[DFT (LDA)] indium monosulfide in P6̄m2, #187: volume = 25.0 Å³ per atom [experiment: InS (Pnnm): volume = 23.29 Å³/atom (diffraction)]
[MS2] Mo₂AlN₃ in R32, #155: density of states within about 0.4 eV of the Fermi level = 0.217 states/eV per atom
[DFT (PBE)] Pb2SnSeTe2 in Imm2, (100) surface, 6.7 Å film (remark: doubtful: it includes the strain energy of another functional's geometry): surface energy = 0.48 J/m²
[DFT (PBEsol)] hcp aluminum (0001) surface in P6₃/mmc, #194, 11.7 Å thick (remark: doubtful: it includes the strain energy of another functional's geometry): surface energy = 0.91 J/m² [experiment: Al (Fm-3m): mean surface energy = 1.14 J/m² (at 23-32% of melting temperature, possibly oxidized surface, void annealing)]
[DFT (PBE)] Sn₄S₅Te₃ in R3m, #160: density = 4.950 g/cm³, mean distance to the nearest neighbour = 2.706 Å, lattice constant a = 7.755 Å, lattice constant c = 19.67 Å, mean distance from Te to its 3 nearest neighbours = 2.978 Å
[DFT (LDA)] Mg₅ZnO₆ (010) surface in Cmmm, #65, 19.0 Å thick: electron affinity = 2.21 eV
[PET-OMat-S (machine-learned potential)] K₂MgMnF₆ (110) surface in C2/m, #12, 6.2 Å thick (remark: doubtful: the cells may differ in a second way, such as a distortion that only some of them made, so their differences needn't come from the stated change): surface energy = 0.37 J/m²
[DFT (LDA)] Si₄Ge₃C in P4̄3m, #215: density of states within about 0.4 eV of the Fermi level = 0.079 states/eV per atom
[DFT (PBEsol)] Au4Al in R-3m: computed band gap = 0.00 eV [experiment: Au4Al (P213): band gap = 0 eV (a metal, no gap)]
[revPBE+D3(BJ)] aluminum nitride, nanosheet: highest zone-centre vibration of the computed cell = 906.1 cm⁻¹
[DFT (PBE)] TaWC (112̄0) surface in P3m1, #156, 9.2 Å thick: density of states within about 0.2 eV of the Fermi level = 0.661 states/eV per atom
[r2SCAN+rVV10] VSnS3Se in P21/m: net magnetic moment = 0.18 μB per atom